HSE06 run on CuPS3 (P42/mnm), at 4 GPa finished: average volume per atom = 19 Å³/atom
rev-vdW-DF2 run on sudovikovite (PtSe2) finished: average volume per atom = 21 Å³/atom; vs measured: volume = 20.18 Å³/atom (diffraction)
r²SCAN run on InRh2Fe (R-3m) (remark: not the ground state) finished: average volume per atom = 15 Å³/atom
GGA-PBEsol run on GaZnCd4 (P4/mmm) (remark: doubtful: two programs disagree under PBEsol) finished: average volume per atom = 19 Å³/atom
r²SCAN run on Pd3Nb2 (Immm), -3% strain applied along the [010] axis finished: average volume per atom = 16 Å³/atom
GGA-PBEsol run on Ga2Cs2BrCl5 (P1) finished: average volume per atom = 34 Å³/atom
GGA-PBEsol run on Ag2GeTe3 (Imm2) finished: average volume per atom = 30 Å³/atom
GGA-PBEsol run on BeGePAs (I212121) finished: average volume per atom = 18 Å³/atom
PET-OMAD-S+D3(BJ) (machine-learned potential) run on GeSi7C8 (P-4m2) finished: average volume per atom = 10 Å³/atom
PET-OMat-S (machine-learned potential) run on AgY3Mg2 (P4/mmm) finished: average volume per atom = 26 Å³/atom
GGA-PBEsol run on B20 NiSi (P213), (001) in-plane biaxial strain of -2% finished: average volume per atom = 11 Å³/atom; vs measured: unstrained NiSi (Pnma): volume = 12.09 Å³/atom (diffraction)
r²SCAN run on SnO2 (Pbca) finished: average volume per atom = 13 Å³/atom; vs measured: SnO2 (P42/mnm): volume = 11.91 Å³/atom (diffraction)